BiCoZr (F-43m), uniaxial strain ε = -2% along [110] by HLE17 -> computed smallest direct gap 1.470 eV
LiN2Ta (I-42d), same cell size and shape as LiVN2 by GGA-PBEsol -> static dielectric constant 10.7
Al4AsGaInN5 (Cm) by SOGGA11 -> density of states within about 0.4 eV of the Fermi level 0.071 states/eV per atom, energy of mixing from Ga2Al4N5As and In2Al4N5As in the Cm structure -12.70 meV/atom
BiCuSe3Sr (P21/m) by PET-OMAD-S+D3(BJ) (machine-learned potential) -> shear modulus (Hill average) 25.57 GPa, Young's modulus (Hill average) 65.33 GPa, Poisson's ratio (Hill average) 0.278, longitudinal speed of sound in a polycrystal 3.497 km/s, transverse speed of sound in a polycrystal 1.940 km/s, elastic Debye temperature 222.0 K
Bi2I2STe (P3m1) by PET-MAD-S 1.6+D3(BJ) (machine-learned potential) -> formation energy -0.58 eV/atom
Ga3BP3Sb (Amm2) by GGA-PBEsol -> volume 19.5 Å³/atom
scheelite strontium tungsten oxide (I41/a), uniaxial strain ε = -0.8% along [110] by GGA-PBEsol (remark: without LO-TO splitting) -> highest zone-center phonon 916 cm-1 [experiment: unstrained SrWO4 (I41/a): highest zone-centre phonon = 921 cm⁻¹ (room-temperature Raman scattering)]
diyttrium triselenide (Y2Se3) (R-3c) by HSE -> computed smallest direct gap 3.119 eV, hole mass (harmonic mean over directions) 0.449 m_e, shear modulus (Hill average) 23.37 GPa, Young's modulus (Hill average) 62.43 GPa, elastic constant C11 93.54 GPa, elastic constant C12 53.28 GPa
Co6In2Sc3Zn (C2/m) by PET-OMat-S (machine-learned potential) -> volume 14.4 Å³/atom
PtTe2 (Pnnm) by GGA-PBEsol -> density of states within about 0.2 eV of the Fermi level 0.611 states/eV per atom
PtWZr6 (I4/mmm), under 4.5 GPa pressure by optPBE-vdW -> density of states within about 0.2 eV of the Fermi level 1.106 states/eV per atom
Br2IIn (P63/mmc) by r²SCAN -> computed smallest direct gap 1.448 eV
AsTe2 (C2/m), +1.5% shear strain between [001] and [010] by LDA (remark: without LO-TO splitting) -> highest zone-center phonon 195 cm-1
LaLuO7Si2 (C2) by HSE -> computed band gap 6.41 eV
BPSi2 (I-42d), under 8 GPa pressure by vdW-DF3-opt1 -> lowest optical phonon at the zone centre (negative if imaginary) 190.5 cm⁻¹
RhV (Cmmm), (100) in-plane biaxial strain of +1.5% by SevenNet-0 (machine-learned potential) -> volume 13.9 Å³/atom [experiment: unstrained RhV (P4/mmm): volume = 13.58 Å³/atom (diffraction)]
As2CaZn2 (P-3m1) by HSE -> computed smallest direct gap 1.363 eV
Al3Ni2V (P4/mmm) by GGA-PBEsol -> lowest optical phonon at the zone centre (negative if imaginary) 140.9 cm⁻¹, resistivity from phonons at 300 K (in the basal plane) 16.70 μΩ cm, resistivity from phonons at 300 K (along c) 14.70 μΩ cm, electron-phonon coupling constant λ 0.278, electrons' mean free path at 300 K 10.32 nm
Ba3BiO (Pm-3m) by HSE -> computed band gap 0.00 eV
Hg2MgSe4Zn (R3m) by rVV10 -> volume 28.3 Å³/atom
Ca2Sn3Al (Cm), on the lattice of Ca2Ga3Al by GGA-PBEsol (remark: without LO-TO splitting) -> highest zone-center phonon 342 cm-1
NO2PbSb (Ima2) by GGA-PBEsol (remark: without LO-TO splitting) -> highest zone-center phonon 801 cm-1
VTaCSe2 (P3m1), -0.75% biaxial strain in the (11-20) plane by HSE06+D3(BJ) -> volume 14.7 Å³/atom
KBiF4 (I41/amd) by GGA-PBEsol -> volume 16.1 Å³/atom
ZrAuCu4 (F-43m) by LDA (remark: doubtful: it includes the strain energy of another functional's geometry) -> formation energy -0.30 eV/atom
4H-zinc monosulfide, under uniaxial strain of +2.4% in the [11-20] direction, other dimensions fixed by AM05 -> energy relative to the unstrained cell 4.058 meV/atom, uniaxial stress, positive in tension 2.871 GPa
yttrium hypocarbide electride, (0001) in-plane biaxial strain of -0.8% by HSE12s (remark: without LO-TO splitting) -> highest zone-center phonon 415 cm-1
elpasolite Cs2F6InK (Fm-3m) by GGA-PBEsol -> computed band gap 5.63 eV
AlHfSc (P4/nmm), same cell size and shape as ScHfSn by GGA-PBEsol -> resistivity from phonons at 300 K (in the basal plane) 55.47 μΩ cm, resistivity from phonons at 300 K (along c) 113.6 μΩ cm, electron-phonon coupling constant λ 0.461, electrons' mean free path at 300 K 3.070 nm
Sr2Hf3O8 (C2/m) by GGA-PBEsol -> volume 14.9 Å³/atom
Ti2BiSb3 (Fmm2) by GGA-PBEsol -> density of states within about 0.4 eV of the Fermi level 0.472 states/eV per atom
aluminum orthoniobate (AlNbO4) (F-43m) by HSE -> volume 23.4 Å³/atom